Computed values

3R-molybdenum(IV) sulfide was studied in HSE, where its calculated bandgap equals 1.41 eV.
Within r²SCAN, the (100) cubic perovskite SrNbO3 surface (another cut of the same face) is found to have an electron work function of 2.50 eV.
Within r²SCAN, Mg2CdN2 in I4/mmm is found to have a magnetic moment per atom of 0.00 μ_B/atom.
Within r²SCAN, KNaPtTe in Pmmn is found to have a magnetic moment per atom of 0.00 μ_B/atom.
Within Boltzmann equation in the hybrid HSE06, SnWMo2O8 in P-1 (remark: without scattering by spins) is found to have a ratio of maximum to minimum directional lattice thermal conductivity at 300 K from the Boltzmann transport equation with HSE06 of 1.37, a smallest eigenvalue of κ_lat (HSE06, phonon BTE, T = 300 K) of 17.63 W/mK and a directionally averaged HSE06 κL at 300 K of 21.0 W/mK.
Within HSE, Pb3Bi2Te6 in C2/m (remark: without spin-orbit coupling) is found to have a calculated bandgap of 0.91 eV.
In the lab, V2O5 (Pmmn) shows a highest zone-centre phonon of 992 cm⁻¹ (Raman spectroscopy). V2O5 in C2 was studied in r²SCAN+rVV10 (remark: without LO-TO splitting), where its highest Γ-point phonon frequency equals 1047 cm⁻¹.
Within an optimally tuned hybrid (PBE-based), AlSi3C3N in R3m is found to have a calculated difference between the minimum direct gap and the fundamental gap with the optimally tuned hybrid functional of 1.12 eV, a SR exact-exchange weight from optimal tuning of 25.2 % and a WF spread Ω for the orbital used to tune the hybrid of 1.90 Å².
BaSrCrMoO6 in F-43m was studied in r²SCAN, where its shear modulus G equals 103 GPa and its Young modulus equals 258 GPa.
Within Meep, on r²SCAN, W5ReC6 in P-62m is found to have a wire-grid polarizer extinction ratio at 365 nm of 57.4 dB and a WGP transmittance at 365 nm of 56 %.
Within a learned potential, harmonic, on a structure that the potential relaxed and DFT didn't, LaFeF6 in R-3 is found to have a minimum optical mode frequency at Γ from a machine-learning force field (MLFF, imaginary modes negative) of 110 cm⁻¹, a highest zone-centre mode wavenumber from an ML force field neglecting LO/TO splitting of 581 cm⁻¹, a lowest vibrational wavenumber among modes that double the unit cell (machine-learned force field, negative when imaginary) of 73 cm⁻¹, a wavenumber of the largest imaginary mode from a machine-learned force field (written as negative, 0 if absent) of 0 cm⁻¹, a highest phonon wavenumber calculated with a machine-learning force field of 610 cm⁻¹ and an average phonon frequency from a machine-learning interatomic potential of 280 cm⁻¹.
lanthanum gallium garnet in Ia-3d (wavelength: 213, thickness: 1200, diameter: 40, bias: 3, gap: HSE06, bands: semilocal) was studied in a photodiode's simulation (drift-diffusion, with HSE06's gap and AMSET on r²SCAN's bands), where its photodiode cut-off frequency equals 13.33 GHz, its QE at 213 nm equals 100 %, its efficiency-bandwidth product equals 13.33 GHz and its J_sat equals 2401.8 A/cm².
Within r²SCAN, the (110) CsCl-type IrAl surface is found to have a γ_surf of 1.97 J/m².
Mn2Si in P-62m was studied in r²SCAN, where its magnetic moment per atom equals 2.00 μ_B/atom.
Within r²SCAN+U, Ca4CrV3O12 in P-1 is found to have a shear modulus G of 106 GPa and a Young modulus of 268 GPa.
Ag2Rh4Ir6Sb8Te7Se9 in P3 was studied in r²SCAN+rVV10, where its compression modulus equals 119 GPa.